DFT-HSE06 predicts that rhombohedral Sr<sub>3</sub>LuInO<sub>6</sub> (space group R-3c, no. 167) has a calculated smallest direct band-gap energy E<sub>g</sub>,dir of 5.01 eV and a calculated E<sub>gap</sub> with SO coupling of 4.77 eV.

DFT-HSE06 gives KTaN2 (space group P4/nmm) a calculated smallest direct band-gap energy E<sub>g</sub>,dir of 1.04 eV and a calculated E<sub>gap</sub> with SO coupling of 0.93 eV. Experiment gives KTaN2 (Pbca) a band gap of 2.5 eV (powder, diffuse reflectance).

DFT-HSE06 gives Sr4Co3O10 (space group P21/c) a calculated smallest direct band-gap energy E<sub>g</sub>,dir of 2.50 eV.

HSE06+D3 gives triclinic NaMoSe<sub>2</sub> (space group P-1, no. 2) a calculated smallest direct band-gap energy E<sub>g</sub>,dir of 1.29 eV, a calculated E<sub>gap</sub> with SO coupling of 1.27 eV, a density ρ of 6.20 g/cc and an energy relative to the most stable decomposition products of 57 meV per atom.

DFT-HSE06 gives orthorhombic NaLiAc<sub>2</sub>O<sub>2</sub>Te<sub>2</sub> (space group Pccm, no. 49) a calculated smallest direct band-gap energy E<sub>g</sub>,dir of 3.19 eV and a calculated E<sub>gap</sub> with SO coupling of 2.86 eV.

DFT-HSE06 predicts that monoclinic ordered Hg<sub>0.75</sub>Zn<sub>0.25</sub>F (space group P2<sub>1</sub>/c, no. 14) has a calculated smallest direct band-gap energy E<sub>g</sub>,dir of 2.70 eV.

r2SCANh gives tetragonal FeTaO<sub>4</sub> (space group I4<sub>1</sub>md, no. 109) a calculated smallest direct band-gap energy E<sub>g</sub>,dir of 3.19 eV, a density ρ of 7.55 g/cc and an energy relative to the most stable decomposition products of 19 meV per atom.

DFT-HSE06 gives tetragonal ordered Mg<sub>0.2</sub>Cd<sub>0.8</sub>O (space group I-4, no. 82) a calculated smallest direct band-gap energy E<sub>g</sub>,dir of 1.63 eV, a calculated E<sub>gap</sub> with SO coupling of 1.62 eV, a density ρ of 6.02 g/cc and an energy relative to the most stable decomposition products of 50 meV per atom.

DFT-HSE06 gives calcite-type AlBO<sub>3</sub> a calculated smallest direct band-gap energy E<sub>g</sub>,dir of 8.08 eV.

DFT-HSE06 predicts that orthorhombic NbO<sub>2</sub>Br (space group Pnma, no. 62) has a calculated smallest direct band-gap energy E<sub>g</sub>,dir of 3.19 eV and a calculated E<sub>gap</sub> with SO coupling of 3.06 eV.

DFT-HSE06 gives tetragonal MnU<sub>4</sub>N<sub>8</sub> (space group P4/mmm, no. 123) a calculated smallest direct band-gap energy E<sub>g</sub>,dir of 0.56 eV.

DFT-HSE06 gives hexagonal LiSr<sub>4</sub>SbS<sub>3</sub> (space group P6<sub>3</sub>/mmc, no. 194) a calculated smallest direct band-gap energy E<sub>g</sub>,dir of 2.05 eV and a calculated E<sub>gap</sub> with SO coupling of 1.11 eV.

DFT-HSE06 gives orthorhombic In<sub>2</sub>Se<sub>7</sub> (space group P2<sub>1</sub>2<sub>1</sub>2<sub>1</sub>, no. 19) a calculated smallest direct band-gap energy E<sub>g</sub>,dir of 1.59 eV.

DFT-HSE06 gives monoclinic PbScAlS<sub>4</sub> (space group P2<sub>1</sub>, no. 4) a calculated smallest direct band-gap energy E<sub>g</sub>,dir of 3.26 eV and a calculated E<sub>gap</sub> with SO coupling of 2.60 eV.

DFT-HSE06 predicts that tetragonal CsZr<sub>2</sub>N<sub>3</sub> (space group I4/mmm, no. 139) has a calculated smallest direct band-gap energy E<sub>g</sub>,dir of 1.90 eV and a calculated E<sub>gap</sub> with SO coupling of 1.85 eV.

DFT-HSE06 predicts that trigonal In<sub>2</sub>Ga<sub>2</sub>O<sub>3</sub>(AsO<sub>4</sub>)<sub>2</sub> (space group P321, no. 150) has a calculated smallest direct band-gap energy E<sub>g</sub>,dir of 2.90 eV and a calculated E<sub>gap</sub> with SO coupling of 2.72 eV.

DFT-HSE06 gives rhombohedral Ca<sub>3</sub>(PO<sub>4</sub>)<sub>2</sub> (space group R-3m, no. 166) a calculated smallest direct band-gap energy E<sub>g</sub>,dir of 7.48 eV.

DFT-HSE06 gives orthorhombic CaHf<sub>2</sub>GeO<sub>7</sub> (space group Cmcm, no. 63) a calculated smallest direct band-gap energy E<sub>g</sub>,dir of 6.26 eV and a calculated E<sub>gap</sub> with SO coupling of 6.13 eV.

r2SCANh predicts that triclinic Ge<sub>6</sub>Si<sub>6</sub>PoS<sub>23</sub> (space group P1, no. 1) has a calculated smallest direct band-gap energy E<sub>g</sub>,dir of 2.54 eV, a calculated E<sub>gap</sub> with SO coupling of 2.44 eV, a density ρ of 2.99 g/cc and an energy relative to the most stable decomposition products of 29 meV per atom.

DFT-HSE06 predicts that perovskite CdHfO<sub>3</sub> has a calculated smallest direct band-gap energy E<sub>g</sub>,dir of 4.05 eV and a calculated E<sub>gap</sub> with SO coupling of 4.04 eV.

DFT-HSE06 predicts that monoclinic Mg<sub>7</sub>Al<sub>22</sub>O<sub>40</sub> (space group C2, no. 5) has a calculated smallest direct band-gap energy E<sub>g</sub>,dir of 6.38 eV.

DFT-HSE06 predicts that monoclinic Cs<sub>3</sub>LuH<sub>6</sub> (space group P2<sub>1</sub>/c, no. 14) has a calculated smallest direct band-gap energy E<sub>g</sub>,dir of 3.88 eV, a calculated E<sub>gap</sub> with SO coupling of 3.79 eV, a density ρ of 4.02 g/cc and an energy relative to the most stable decomposition products of 44 meV per atom.

DFT-HSE06 predicts that monoclinic CdGa<sub>2</sub>Se<sub>4</sub> (space group Pc, no. 7) has a calculated smallest direct band-gap energy E<sub>g</sub>,dir of 2.42 eV and a calculated E<sub>gap</sub> with SO coupling of 2.30 eV. In experiments on CdGa2Se4 (I-4), the band gap is 2.43 eV. In experiments on CdGa2Se4 (thiogallate, I-4), the smallest direct gap is 2.32 eV (300 K, allowed transition, optical).

DFT-HSE06 gives 1T-SnSe2 (space group P-3m1) a calculated smallest direct band-gap energy E<sub>g</sub>,dir of 1.84 eV and a calculated E<sub>gap</sub> with SO coupling of 1.21 eV. Experimentally, SnSe2 (P-3m1) has a smallest direct gap of 1.62 eV (CdI2 type, single crystal, 300 K, forbidden direct transitions, optical absorption edge) and a band gap of 0.97 eV (trigonal).

DFT-HSE06 gives monoclinic double perovskite Sr<sub>2</sub>CaMoO<sub>6</sub> a calculated smallest direct band-gap energy E<sub>g</sub>,dir of 3.83 eV. As measured, it has a band gap of 2.7 eV (powder, diffuse reflectance).

DFT-HSE06 predicts that rhombohedral KVF<sub>6</sub> (space group R-3, no. 148) has a calculated smallest direct band-gap energy E<sub>g</sub>,dir of 5.07 eV.

DFT-HSE06 predicts that chalcopyrite CuGaSe<sub>2</sub> has a calculated smallest direct band-gap energy E<sub>g</sub>,dir of 1.35 eV. When it is measured, the band gap is 1.63 eV (chalcopyrite, 298 K).

DFT-HSE06 gives CaTa8O18F6 (space group Pmmm) a calculated smallest direct band-gap energy E<sub>g</sub>,dir of 4.27 eV.

DFT-HSE06 predicts that triclinic CrTe<sub>7</sub>O<sub>16</sub> (space group P1, no. 1) has a calculated smallest direct band-gap energy E<sub>g</sub>,dir of 2.93 eV and a calculated E<sub>gap</sub> with SO coupling of 2.76 eV.

DFT-HSE06 predicts that CsTaTeO6 (space group Imma) has a calculated smallest direct band-gap energy E<sub>g</sub>,dir of 4.57 eV.

DFT-HSE06 predicts that orthorhombic HfO<sub>2</sub> (space group Pbcn, no. 60) has a calculated smallest direct band-gap energy E<sub>g</sub>,dir of 6.45 eV, a density ρ of 9.49 g/cc and an energy relative to the most stable decomposition products of 22 meV per atom. In the lab, HfO2 (monoclinic, P21/c) shows a smallest direct gap of 5.61 eV (powder, 300 K, diffuse reflectance). In the lab, HfO2 (phase not stated) shows a density of 10.01 g/cm³.

DFT-HSE06 gives orthorhombic ScAl<sub>2</sub>N<sub>3</sub> (space group Immm, no. 71) a calculated smallest direct band-gap energy E<sub>g</sub>,dir of 3.50 eV.